According to r2SCAN, TaPtCuAl [F-43m] has a second-order elastic constant C$_{44}$ of 71.25 GPa and a Poisson's ratio from the Hill-averaged bulk and shear moduli of 0.413.

At the SCAN level, tetragonal YScSi [P4/nmm] shows a cell volume per atom of 22.7 Å³/atom.

At the DD-RSH-CAM level, trigonal ordered Mg$_{0.5}$Hg$_{0.5}$S [P3m1] (+1.5% strain applied along the [1$\bar{1}$00] axis) shows a calculated E$_{g}$ of 2.00 eV.

According to PBEsol, tetragonal RhPt$_{2}$Zn$_{4}$ [I4/mmm] has a ρ(300 K) of 8.4 uOhm cm.

At the PBEsol level, rhombohedral AuSn$_{2}$ [R$\bar{3}$m] (under +1.5% shear between [11$\bar{2}$0] and [0001]) shows a frequency of the lowest Γ-point optical mode (negative values denote imaginary frequencies) of 99.15 1/cm.

At the PET-MAD-S 1.6 (machine-learned potential) level, orthorhombic Si$_{4}$C$_{3}$Ge [Pmm2] ((001) biaxial strain, ε = -1%) shows a frequency of the lowest Γ-point optical mode (negative values denote imaginary frequencies) of 163.5 1/cm.

According to TASK, tetragonal Cu$_{2}$InAlTe$_{4}$ [I$\bar{4}$2m] has a calculated minimum vertical band gap of 1.012 eV.

According to LDA, hexagonal Mn$_{3}$Pt [P6$_{3}$/mmc] has a DOS within ~0.2 eV of E$_{F}$ of 0.554 states/eV per atom.

According to PBEsol, LaY2Fe3Si6 [C2/m] has a cell volume per atom of 16.5 Å³/atom.

At the WC level, tetragonal Mg$_{2}$Pt$_{4}$Pd$_{2}$B [I4/mmm] shows a DOS within ~0.2 eV of E$_{F}$ of 0.516 states/eV per atom.

According to HSE06, post-perovskite magnesium metagermanate [Cmcm] ((010) biaxial strain, ε = +2%) has a calculated minimum vertical band gap of 4.353 eV. When unstrained MgGeO3 (Pbca) is measured, the optical gap is 5.68 eV (polycrystal, 295 K, diffuse reflectance).

According to r2SCAN, triclinic Cd$_{2}$HgSSe$_{2}$ [P1] has a formation energy of -0.60 eV per atom.

At the HSE06 level, tetragonal Nb$_{2}$NiSi$_{2}$ [P4/mbm] (remark: without LO-TO splitting) shows an ω$_{max}$(Γ) of 526 1/cm.

According to r2SCAN, Cs$_{4}$H$_{4}$SSe$_{2}$Te [Cm] has an average electron effective mass of 0.47 m_e.

According to SevenNet-l3i5 (machine-learned potential), monoclinic Ag$_{2}$La$_{2}$ON$_{3}$ [Pm] (remark: without LO-TO splitting) has an ω$_{max}$(Γ) of 474 1/cm.

According to HSE06, rhombohedral Y$_{2}$N [R$\bar{3}$m] has a formation energy of -1.17 eV per atom.